KEuW2O8 (C2/c): theory against experiment

Volume. Calculations give 13.55 Å³/atom with r2SCAN. In the lab it is 13.38 Å³/atom (diffraction).